| formula | space group | case | theory | remark | result | expt. |
|---|---|---|---|---|---|---|
| CoAg | R-3m | Mg substituting for Ag, 1 in 16 | r²SCAN | - | average DOS within approximately ±0.4 eV of the Fermi level 0.570 states/eV per atom; spin polarisation near the Fermi level -53.36 %; net spin magnetic moment per cell 29.45 Bohr magnetons; largest local spin magnetic moment μ_spin 2.046 Bohr magnetons | - |
| Fe3Sn | P63/mmc, No. 194 | - | r²SCAN | - | average DOS within approximately ±0.2 eV of the Fermi level 0.544 states/eV per atom; spin polarisation near the Fermi level -27.64 %; largest local spin magnetic moment μ_spin 2.636 Bohr magnetons | ordered moment 2.27 μB (single crystal, for Fe, 2 K, SQUID saturation magnetisation per Fe) |
| In4GaSb5 | R3m | Te substituting for Sb (site 1 of 5), 6.67% Te | DFT-LDA | - | average DOS within approximately ±0.4 eV of the Fermi level 0.120 states/eV per atom | - |
| orthorhombic nickel germanide | Pnma, No. 62 | (001) face, 5.7 Å thick layer | GGA-PBE | - | electron work function 4.3 eV | - |
| FeNi2 | I4/mmm, No. 139 | (110) face, 8.9 Å thick layer | AM05 | - | net magnetic moment μ 1.4 μB/atom | - |
| CsCl-type CoFe | - | (110) face, 10.1 Å thick layer | DFT-LDA | - | net magnetic moment μ 2.2 μB/atom | - |
| W2Ni | I4/mmm, No. 139 | (001) face, 8.3 Å thick layer | RPBE | - | electron work function 3.8 eV | - |
| ordered Ge0.5Si0.5O2 | Pc, No. 7 | (010) face, 14.3 Å thick layer | GGA-PBE | - | CBM depth below vacuum 5.2 eV | - |
| ordered In0.25Ga0.25Al0.5Sb | Pm, No. 6 | - | GGA-PBEsol | - | enthalpy of formation -0.1 eV per atom | - |
| SbGaSe2S | Pm, No. 6 | - | PBE+D3(BJ) | - | D_calc 5.184 g/cm^3; mean nearest-neighbour distance 2.500 Å; lattice constant a 6.521 Å; unit-cell edge length b 3.775 Å; c-axis lattice parameter 10.23 Å; conventional-cell β 104.0 ° | - |
| ScAuGe | P63mc | neutral Sc vacancy, 36-atom cell | r²SCAN | - | average DOS within approximately ±0.4 eV of the Fermi level 0.223 states/eV per atom | - |
| Ta3NbC4 | P-6m2 | - | GGA-PBE | doubtful | average DOS within approximately ±0.4 eV of the Fermi level 0.394 states/eV per atom | - |